Within GW (G0W0@PBE), cubic diamond (carbon) is found to have a calculated minimum vertical band gap of 7.378 eV. In experiments on it, the smallest direct gap is 7.3 eV (ultraviolet reflectance with Kramers-Kronig analysis).
Within DFT-PBEsol, Lu$_2$ScInN$_4$ (space group I$\bar{4}$m2, no. 119) (-2.25% biaxial strain in the (110) plane, other dimensions held) is found to have a calculated minimum vertical band gap of 0.374 eV.
Within DFT-HSE06, a two-dimensional crystal of dibismuth tritelluride (Bi$_2$Te$_3$) is found to have a calculated minimum vertical band gap of 1.825 eV.
InAlO$_3$ (space group Cc, no. 9) (+3% uniaxial strain along [010]) was studied in GLLB-SC, where its calculated minimum vertical band gap equals 4.870 eV.
Within DFT-HSE06, CdHgZn2S4 (space group P3m1) (-3% biaxial strain in the (0001) plane, other dimensions held) is found to have a calculated minimum vertical band gap of 1.736 eV.
CsRbSn$_2$Br$_6$ (space group P4/mmm, no. 123) was studied in DFT-PBE, where its calculated minimum vertical band gap equals 0.636 eV.
Within DFT (LDA), Sc$_4$InAlN$_6$ (space group C2/m, no. 12) (+2% uniaxial strain along [001]) is found to have a calculated minimum vertical band gap of 0.994 eV.
Al$_5$N$_2$Sb$_2$As (space group C2, no. 5) (on the lattice of Ga5N2Sb2As) was studied in DFT-PBEsol, where its calculated minimum vertical band gap equals 0.292 eV.
Within vdW-DF, AgLiTa$_2$O$_6$ (space group Cmmm, no. 65) is found to have a calculated minimum vertical band gap of 1.696 eV.
NaLiSO (space group P3m1, no. 156) (at 20 GPa) was studied in PBE0, where its calculated minimum vertical band gap equals 0.761 eV.
Within DFT-PBE, SiGe3O8 (space group Immm) (at 4.5 GPa) is found to have a calculated minimum vertical band gap of 2.510 eV.
h-BN (space group P63/mmc) (at 0.5 GPa) was studied in HSE06@PBE, where its calculated minimum vertical band gap equals 4.743 eV. When BN (hexagonal (layered), P63/mmc) is measured, the smallest direct gap is 6.42 eV (film, 300 K, photocurrent excitation spectroscopy).
Within DFT-PBEsol, Mg$_4$HfTiSe$_8$ (space group P222$_1$, no. 17) is found to have a calculated minimum vertical band gap of 0.608 eV.
A two-dimensional crystal of SnPtS$_4$ was studied in TPSS, where its calculated minimum vertical band gap equals 1.866 eV.
sodium iodide (NaI) (space group Fm$\bar{3}$m, no. 225) was studied in HSE06+D3(BJ), where its calculated minimum vertical band gap equals 4.609 eV. Experimentally, it has a band gap of 5.9 eV (300 K, Tl-activated scintillator).
BaAl$_2$TiO$_6$ (space group P4/mmm, no. 123) was studied in PBEsol0, where its calculated minimum vertical band gap equals 2.445 eV.